First-principles data

We ran r²SCAN+rVV10 on BiSr₄SbTe (I2₁2₁2₁, no. 24) and found that its K_0 is 35 GPa.
We ran r2SCAN meta-GGA on Au₃CsS₂ (P3̄m1, no. 164) and found that its K_0 is 12 GPa.
We ran r2SCAN meta-GGA on Mo₂Sc (P6₃/mmc, no. 194) and found that its K_0 is 165 GPa.
We ran r2SCAN meta-GGA on SnInTa₄B₄ (P6̄m2, no. 187) and found that its K_0 is 196 GPa.
When tetragonal thallium indium telluride is calculated with r²SCAN+rVV10, the K_0 is 27 GPa. When it is measured, the bulk modulus is 19.4 GPa (tetragonal TlSe-type (B37), powder, high-pressure synchrotron XRD).
We ran r2SCAN meta-GGA on Cr₇Rb₆Te₁₀ (Amm2, no. 38) and found that its K_0 is 16 GPa.
When Ta₃YS₆ (P6₃22, no. 182) is calculated with r²SCAN+rVV10, the K_0 is 99 GPa.
We ran r2SCAN meta-GGA on Al₁₂Mn (Im3̄, no. 204) and found that its K_0 is 82 GPa.